DFT results

triclinic lithium ditungstate (P1̄, triclinic) was studied in DFT-r2SCAN, where its average volume per atom equals 12 Å^3/atom. As measured, Li2W2O7 (P-1) has a volume of 12.26 Å³/atom (diffraction). cubic Sc₁₂Zr₃N₁₆ (Im3̄m, cubic) was studied in DFT-r2SCAN, where its average volume per atom equals 12 Å^3/atom. Within DFT-HSE06, ilmenite-type zinc metatitanate (R3̄, rhombohedral) is found to have a calculated minimum direct band gap of 4.79 eV. As measured, it has a band gap of 3.06 eV. Within r2SCAN+U, tetragonal FeGa₂O₄ (I4₁/amd, tetragonal) is found to have a calculated minimum direct band gap of 1.59 eV and a calculated E_gap with SO coupling of 1.32 eV. rhombohedral MgPd₂Te₆ (R3̄, rhombohedral) was studied in r2SCAN+rVV10, where its heat of formation equals -0.4 eV atom⁻¹. rhombohedral CsHf₄Zr₂N₇ (R3̄m, rhombohedral) was studied in DFT-r2SCAN, where its volumetric mass density equals 10.07 g/cm^3, its energy above the convex hull of competing phases equals 60 meV per atom, its atomization energy per atom equals 6.79 eV atom⁻¹ and its total DOS at the Fermi energy equals 0.21 per eV per atom. Within r2SCAN+rVV10, the orthorhombic InGaAs₂(010) surface (Pmc2₁, orthorhombic) is found to have a surface energy of 0.7 J m⁻². orthorhombic SiO(SO₄) (P2₁2₁2₁, orthorhombic) was studied in DFT-r2SCAN, where its heat of formation equals -1.9 eV atom⁻¹.